DFT results

According to vdW-DF-cx, intermetallic YGa [#63] has an energy of formation of -0.71 eV per atom. Experiment gives it a formation enthalpy of -140 kJ/mol, or -0.74 eV/atom (powder, high-temperature direct synthesis calorimetry).

According to DD-RSH-CAM with spin-orbit coupling, La<sub>3</sub>CuGeSe<sub>7</sub> [#173] (based on the r²SCAN-rVV10 crystal structure) has a computed band gap of 2.31 eV. When La3CuGeSe7 (P63) is measured, the band gap is 2.0 eV (hexagonal, approximate value).

At the PBE0 level, Tl<sub>2</sub>Hg<sub>3</sub>Se<sub>4</sub> (thallium mercury selenide) [#15] (based on the r²SCAN-rVV10 crystal structure) shows a computed band gap of 2.39 eV. In the lab, Tl2Hg3Se4 (C2/c) shows an optical gap of 1.57 eV (at an unstated temperature).

At the r2SCAN, at 300 K with vibrations level, hcp Co [#194] shows a volume of 10.8 Å³ per atom. When it is measured, the volume is 11.07 Å³/atom (diffraction).

According to BLYP, GaMo<sub>4</sub>S<sub>8</sub> (gallium molybdenum sulfide) [#216] has an energy of formation of -0.77 eV per atom.

At the HSE06+D3 level, cotunnite-type PbBr<sub>2</sub> shows a computed least direct gap of 4.18 eV. When it is measured, the band gap is 4.1 eV (8 K, two-photon excitation spectroscopy).

At the PBE0 level, ZnCr2O4 [Fd-3m] (remark: of the electrons alone, at long wavelengths) shows a refractive index of 2.08 and a birefringence of 0.000.

At the PBE+D3 level, Li<sub>2</sub>SO<sub>4</sub>·H<sub>2</sub>O [#4] (remark: of the electrons alone, at long wavelengths) shows a refractive index of 1.51 and a birefringence of 0.0389. In the lab, it shows a refractive index of 1.477 (monoclinic, at 589 nm, middle principal value) and a size of the birefringence of 0.024 (single crystal, at 1064 nm).

At the r2SCANh level, rock-salt YS shows an energy of formation of -2.27 eV per atom.

At the r2SCAN0 level, KEuSiS<sub>4</sub> [#4] shows a lattice constant a of 6.495 Å, a lattice constant b of 6.653 Å, a lattice constant c of 8.596 Å and a cell angle β of 107.17 degrees.

According to PBEsol, Ru2 Si2 U1 [I4/mmm] has an energy of formation of -0.63 eV per atom.

At the G0W0 from PBE level, Ba<sub>3</sub>P<sub>3</sub>O<sub>10</sub>Cl [#29] (geometry: r2SCAN) shows a computed band gap of 8.15 eV.